DFT results

Calculations on rutile-type SiO2 (-3.6% uniaxial deformation along [110], cell otherwise fixed) with HSE06@PBE yield a calculated band gap of 8.0 eV. In experiments on unstrained SiO2 (P42/mnm), the optical gap is 8.75 eV (single crystal, 290 K, optical absorption threshold).
With PBEsol+D3(BJ), we obtain for ZnGeN2 [P-6m2] (on the lattice of ZnSiN2) a density of states within about 0.2 eV of the Fermi level of 0.262 states/eV per atom and a mean Fermi velocity of 4.691 10⁵ m/s.